Benchmark for Ce4B2N5 (C2/m)

Volume. Calculations give 13.51 Å³/atom with DFT (PBE) and 13.7 Å³/atom with DFT (r2SCAN). In the lab it is 14.01 Å³/atom (diffraction).